DFT results

According to DFT (r2SCAN), NaLi$_{8}$Co$_{12}$Al$_{15}$ (space group Cmmm) has a formation energy of -0.4 eV/atom.
At the DFT (r2SCAN) level, Co3Ni2Ge3B (space group P63/mcm) shows a formation energy of 0.0 eV/atom.
At the r²SCAN+rVV10 level, CsSc5Hf2Se6S6 (space group C2/m) shows a formation energy of -2.0 eV/atom.
According to r²SCAN+rVV10, CaAg8Cd2MnGe4Te8Se8 (space group C2) has a formation energy of -0.3 eV/atom.
At the DFT (r2SCAN) level, MnCo$_{3}$NiAl$_{5}$ (space group R3m) shows a formation energy of -0.5 eV/atom.
According to DFT (r2SCAN), Y$_{3}$Si$_{2}$N (space group P4/mbm) has a formation energy of -1.1 eV/atom.
According to DFT (r2SCAN), MnFeOs$_{2}$ (space group Cmcm) has a formation energy of 0.0 eV/atom.
At the DFT (r2SCAN) level, ThTc3B2 (space group P6/mmm) shows a formation energy of -0.3 eV/atom.
According to DFT (r2SCAN), Ti$_{2}$CuAl$_{5}$ (space group P4/mmm) has a formation energy of -0.4 eV/atom.
At the DFT (r2SCAN) level, molybdenum trioxide (MoO$_{3}$) (space group P2/c) shows a formation energy of -2.1 eV/atom. Experimentally, MoO3 (Pnma) has a formation enthalpy of -180 kcal/mol, or -1.95 eV/atom.
At the DFT (r2SCAN) level, InZrN$_{2}$ (space group R$\bar{3}$m) shows a formation energy of -0.7 eV/atom.
According to DFT (r2SCAN), GeNb$_{2}$Mo$_{2}$S$_{8}$ (space group Cmce) has a formation energy of -1.0 eV/atom.
At the DFT (r2SCAN) level, rock-salt MnN (space group Fm-3m) shows a formation energy of -0.6 eV/atom.
At the DFT (r2SCAN) level, SrCaPb2O6 (space group Pmn21) shows a formation energy of -1.9 eV/atom.
At the r²SCAN+rVV10 level, CuCdBeAlTe$_{4}$ (space group I$\bar{4}$) shows a formation energy of -0.4 eV/atom.
According to DFT (r2SCAN), KNaCaLu$_{4}$O$_{8}$ (space group P2$_{1}$/m) has a formation energy of -3.3 eV/atom.
At the r²SCAN+rVV10 level, Rh2SnAs (space group P21/m) shows a formation energy of -0.6 eV/atom.
At the DFT (r2SCAN) level, Zr$_{4}$W$_{3}$Mo$_{3}$Re$_{2}$ (space group R$\bar{3}$m) shows a formation energy of -0.2 eV/atom.
At the DFT (r2SCAN) level, sodium trititanate (Na$_{2}$Ti$_{3}$O$_{7}$) (space group P2$_{1}$/m) shows a formation energy of -3.0 eV/atom. Measurements on it find a formation enthalpy of -3482 kJ/mol (298 K, Kubaschewski's thermochemical tables).
According to r²SCAN+U, Ni5O6 (space group C2/m) has a formation energy of -1.1 eV/atom.
At the r²SCAN+rVV10 level, Fe$_{8}$SnSe$_{18}$ (space group P2$_{1}$/c) shows a formation energy of -0.3 eV/atom.
At the DFT (r2SCAN) level, TaW$_{4}$Sn (space group I4/mmm) shows a formation energy of 0.0 eV/atom.
At the DFT (r2SCAN) level, PbSc$_{4}$Hf$_{2}$O$_{12}$ (space group P$\bar{1}$) shows a formation energy of -3.4 eV/atom.
According to r²SCAN+rVV10, AgPt$_{2}$IrSe$_{6}$ (space group P$\bar{3}$1m) has a formation energy of -0.3 eV/atom.